Computed values

| formula | symmetry | system | theory | remark | result | experimental value |
|---|---|---|---|---|---|---|
| zinc telluride | - | - | WC | - | average volume per atom 28.8 Å^3/atom | volume 28.22 Å³/atom (diffraction) |
| Ta-Fe-Co-Pb compound TaFeCoPb | F4̄3m | - | DFT-LDA | - | average volume per atom 14.2 Å^3/atom | - |
| calcium mercury oxide (Ca₂HgO₃) | R3̄m | - | DFT (PBEsol) | - | total (electronic + ionic) dielectric constant 10.5 | - |
| Mg₂Cd₂Hg₂TeS₅ | C2 | +3% axial strain along [010] at fixed cross-section | hybrid DFT (HSE06) | - | theoretical VBM–CBM gap 1.51 eV | - |
| hafnium zirconium boride (HfZrB₄) | P6/mmm | - | DFT (PBEsol) | - | lowest q = 0 optical phonon frequency ν_opt (minus sign if imaginary) 186.6 1/cm; phonon-limited basal-plane resistivity at 300 K 4.478 μΩ-cm; electron-phonon coupling strength λ 0.118; electron mean free path (EMFP) at 300 K 49.28 nm | - |
| GaAl₂P₂Sb | I4̄m2 | 1 GPa | DFT (PBEsol) | - | theoretical lowest direct bandgap 0.979 eV | - |
| TlO | I4/mmm | - | DFT (PBEsol) | - | lowest q = 0 optical phonon frequency ν_opt (minus sign if imaginary) 79.53 1/cm | - |
| Zr3Pd5AuAl3 | Imm2 | - | PET-OMAD-S (machine-learned potential) | - | average volume per atom 16.5 Å^3/atom | - |
| B2 TiCo | - | applied [001]–[110] shear of +2.25% | DFT (PBEsol) | without LO-TO splitting | top zone-centre optical mode 240 1/cm | - |
| CsGeH₃ | R3m | - | PET-OMAD-S (machine-learned potential) | - | average volume per atom 18.9 Å^3/atom | - |
| BaAlSn | P-6m2 | - | DFT (PBEsol) | - | lowest q = 0 optical phonon frequency ν_opt (minus sign if imaginary) -39.33 1/cm | - |
| Zr₄C₂SbP | P6̄m2 | - | DFT (PBEsol) | without LO-TO splitting | top zone-centre optical mode 529 1/cm | - |
| strontium tin carbide (SrSnC) | P4/nmm | keeping the SrSnN lattice | DFT (r2SCAN) | - | phonon-limited basal-plane resistivity at 300 K 31.77 μΩ-cm; phonon contribution to the c-axis resistivity at 300 K 33.75 μΩ-cm; electron-phonon coupling strength λ 0.184; electron mean free path (EMFP) at 300 K 10.94 nm | - |
| Mn-Cu-In compound MnCu₄In | F4̄3m | - | PBEsol+DMFT | - | largest local d moment surviving at long times in the paramagnet 3.687 Bohr magnetons; largest instantaneous d-electron local moment 3.793 Bohr magnetons | - |
| barium nickel oxide (Ba₃NiO₄) | R3̄c | +2.4% strain applied along the [112̄0] axis | MACE-MPA-0+D3(BJ) (machine-learned potential) | - | average volume per atom 19.0 Å^3/atom | - |
| LiTiRuSb | F-43m | - | DFT (r2SCAN) | - | ΔHf -0.64 eV per atom | - |
| V-Al-Sn compound V₆AlSn | Amm2 | - | DFT (r2SCAN) | - | electronic DOS in a window of about ±0.2 eV centered on the Fermi energy 0.780 states/eV per atom | - |
| α-manganese(II) selenide | Fm3̄m | - | MACE-MPA-0 (machine-learned potential) | not the ground state | average volume per atom 20.1 Å^3/atom | volume 20.66 Å³/atom (diffraction) |
| BaCuP | P63/mmc | - | PBEsol+D3(BJ) | - | average volume per atom 21.7 Å^3/atom | - |
| Ta-Ir compound TaIr | I4₁/amd | - | PET-OMAD-S (machine-learned potential) | - | lowest q = 0 optical phonon frequency ν_opt (minus sign if imaginary) 101.5 1/cm | - |
| Ga2Al2Te3Se3 | Cm | - | vdW-DF3-opt2 | doubtful | average electron effective mass 0.33 m_0 | - |
| Ca-Ag-In compound CaAg₂In | Fm3̄m | - | vdW-DF-cx | - | electronic DOS in a window of about ±0.2 eV centered on the Fermi energy 0.427 states/eV per atom; mean Fermi speed 8.000 10⁵ m/s | - |
| Nb-Au-Ga compound NbAu₂Ga | Cmmm | - | DFT (r2SCAN) | - | a-axis lattice constant 4.206 Å; lattice parameter b 4.213 Å; lattice parameter c 7.720 Å; density ρ 13.51 g/cm^3; mean nearest-neighbour distance 2.838 Å; mean interatomic distance between niobium and its 12 nearest neighbouring atoms 2.918 Å | - |
| AlGa₃P₂Bi₂ | C2 | - | DFT (r2SCAN) | - | theoretical VBM–CBM gap 0.49 eV | - |